DFT results

Mg1 O2 Zn1 (space group R3̄m) (under uniaxial strain of -2% in the [11̄00] direction) was studied in PBEsol, where its volume equals 9 Å3/atom.
Within SevenNet-l3i5 (machine-learned potential), Cr3WMo2N6 (space group Cm) (-3% uniaxial strain along [010]) is found to have a volume of 9 Å3/atom.
Within PBE, FeS (ferrous sulfide) (space group P6₃/mmc) is found to have a volume of 12 Å3/atom. As measured, FeS (P-62c) has a volume of 15.08 Å³/atom (294 K, diffraction).
rock-salt germanium monosulfide (space group Fm3̄m) was studied in r2SCAN, where its volume equals 20 Å3/atom. As measured, GeS (Pnma) has a volume of 20.48 Å³/atom (diffraction).
Within PBEsol, O6 Sn1 Sr2 Ti1 (space group I4/m) (pressure: 2.5 GPa) is found to have a volume of 12 Å3/atom.
Si1 Sn1 (space group Cm) (+1% biaxial strain parallel to (010)) was studied in PET-OMAD-S (machine-learned potential), where its volume equals 27 Å3/atom.
Within PBE+D3(BJ), Al1 B3 N2 P2 (space group P3m1) is found to have a volume of 11 Å3/atom.
Ta1 W3 (space group Ama2) was studied in PET-OMat-S (machine-learned potential), where its volume equals 17 Å3/atom.
Mo1 O6 W1 (space group Pmm2) (-1.5% biaxial strain parallel to (001)) was studied in PBEsol, where its volume equals 14 Å3/atom.
Cu (space group Fm-3m) was studied in PBE+D3(BJ), where its volume equals 11 Å3/atom. When it is measured, the volume is 11.49 Å³/atom (180 K, diffraction).
Ni1 Pd1 Pt1 Ru3 (space group Pmm2) was studied in PET-OMat-S (machine-learned potential), where its volume equals 14 Å3/atom.
Within PBE, MgO (magnesia) (space group Fm3̄m) (pressure: 3 GPa) is found to have a volume of 9 Å3/atom. In experiments on MgO (Fm-3m) at ambient pressure, the volume is 9.34 Å³/atom (diffraction).
Within PBEsol, C5 Ge1 (space group P3m1) is found to have a volume of 8 Å3/atom.
Within PET-OMAD-S (machine-learned potential), C3 Nb2 W1 (space group P3̄m1) (-2% biaxial strain parallel to (0001)) is found to have a volume of 11 Å3/atom.
Within PBEsol, BaCd2P2 (space group P-3m1) (at 6 GPa) is found to have a volume of 23 Å3/atom.
Ge5 Si9 (space group R3m) (-3% biaxial strain parallel to (0001)) was studied in Tersoff (force field), where its volume equals 20 Å3/atom.